When triclinic Sm₃Fe₄ThO₁₂ (P1, triclinic) is calculated with DFT-HSE06 (remark: 4f levels left out), the calculated band gap is 1.69 eV. We ran DD-RSH-CAM with spin-orbit coupling on orthorhombic Na₂AgAs (Cmcm, orthorhombic) and found that its calculated band gap is 1.47 eV. When hexagonal LiGaI₃ (P6₃/mcm, hexagonal) is calculated with r²SCAN+rVV10, the calculated band gap is 2.35 eV. We ran DFT-HSE06 on hexagonal Cs₂ThO₃ (P6₃/mcm, hexagonal) and found that its calculated band gap is 3.70 eV. We ran DFT-r2SCAN on orthorhombic LaGdAu (Pnma, orthorhombic) and found that its calculated band gap is 0.00 eV. We ran DFT-HSE06 on monoclinic La₂ThSnS₃ (Cc, monoclinic) and found that its calculated band gap is 0.22 eV. When SrAl2S4 (I-4) is calculated with DFT-HSE06, the calculated band gap is 5.04 eV. When tetragonal Rb₂ZnCrF₆ (P4/mmm, tetragonal) is calculated with DFT-HSE06, the calculated band gap is 3.34 eV. We ran DFT-r2SCAN on rhombohedral Mn₅Se₆ (R3̄m, rhombohedral) and found that its calculated band gap is 0.00 eV. We ran DFT-HSE06 on trigonal NaSrBiF₆ (P3, trigonal) and found that its calculated band gap is 6.59 eV. When tetragonal LuAsS (P4/nmm, tetragonal) is calculated with DFT-r2SCAN, the calculated band gap is 0.00 eV. When monoclinic BaTeO₃ (P2₁/m, monoclinic) is calculated with DFT-HSE06, the calculated band gap is 3.88 eV. Measurements on BaTeO3 (P21/m) find a band gap of 3.7 eV (powder, diffuse reflectance). We ran DFT-HSE06 on monoclinic Sc₂ICl₂ (C2/m, monoclinic) and found that its calculated band gap is 0.87 eV. When trigonal MnFeBe₄ (P3̄m1, trigonal) is calculated with DFT-r2SCAN, the calculated band gap is 0.00 eV. When monoclinic Bi₃O₄F (P2/c, monoclinic) is calculated with DD-r²SCANH with spin-orbit coupling, the calculated band gap is 3.96 eV. When tetragonal Np₃Zr₃Ru₄Hg₂ (P4/mmm, tetragonal) is calculated with DFT-PBE, the calculated band gap is 0.00 eV.